| Formula | Space group | Case | Functional | Remark | Result | measured |
|---|---|---|---|---|---|---|
| Ni3ZnO7 | R-3, #148 | (0001) plane strained biaxially by +1% | DFT-HSE06 | - | a 7.419 Å; cell parameter along the c axis 14.17 Å; ρ 5.213 g/cc; avg. NN distance rNN 1.849 Å; smallest first-neighbour distance of zinc 1.955 Å; longest Zn bond length in the first coordination shell 1.996 Å | - |
| LaYNi4Ga2 | P-6m2, #187 | - | HSE12s | - | elastic stiffness coefficient c33 127.4 GPa; elastic stiffness coefficient c44 24.85 GPa; Poisson's ratio (Voigt–Reuss–Hill average) 0.330; longitudinal sound speed in the polycrystalline material 4.438 km/s; shear sound speed (polycrystalline) 2.234 km/s; elastic Debye temperature θD 289.3 K | - |
| Fe4Ti3Si | Im-3m, #229 | at 10 GPa | DFT-HSE06 | - | theoretical band gap 0.00 eV | - |
| B2 NiAl | Pm-3m, #221 | - | SevenNet-0 (machine-learned potential) | - | mean atomic volume 12.0 Å3/atom | volume = 11.96 Å³/atom (diffraction) |
| Ge3Si | P21/m | +2% biaxial strain in the (001) plane | DFT (LDA) | - | mean atomic volume 21.8 Å3/atom | - |
| HgCoC4N4Se4 | I-4, #82 | (001) plane strained biaxially by +1.6% | HISS | - | magnetic moment per atom 0.21 μB/atom | - |
| Ca2ZnO2I2 | C2/m, #12 | - | DFT-HSE06 | - | theoretical minimum direct band gap 4.308 eV; median energy of optical excitations 7.692 eV | - |
| AlSF | P-1, #2 | - | rev-vdW-DF2 | - | incompressibility 31 GPa | - |
| ordered Hf0.25Ti0.75O2 | Cm, #8 | - | GW (G₀W₀@PBE) | - | theoretical minimum direct band gap 4.137 eV | - |
| ordered Al0.5Ga0.5 | R-3m, #166 | (0001) plane strained biaxially by -1% | DFT-PBEsol | doubtful: the k-mesh, or the interpolation on it, may be too coarse; without LO-TO splitting | ω_max(Γ) 262 cm-1 | - |
| Gd2Rh3Al | R-3m, #166 | at 5 GPa | DFT-HSE06 | - | theoretical band gap 0.00 eV | - |
| ZrNbFe2P2 | Pmn21, #31 | +1.5% shear deformation between [001] and [010] | DFT-PBEsol | - | energy difference ΔE with respect to the unstrained lattice 1.394 meV/atom; shear stress 2.277 GPa | - |
| HfAlGa2 | P4/mmm, #123 | - | HSEsol | - | theoretical band gap 0.00 eV | - |
| Bi5SbS4Te5 | P3m1, #156 | - | PET-OMat-S+D3(BJ) (machine-learned potential) | - | mean atomic volume 29.6 Å3/atom | - |
| Ca2ScPd4Ge3 | P-4m2, #115 | - | DFT-HSE06 | - | incompressibility 93 GPa | - |
| Pb3ZnSe3Te | Pm | - | DFT-HSE06 | - | theoretical band gap 1.38 eV | - |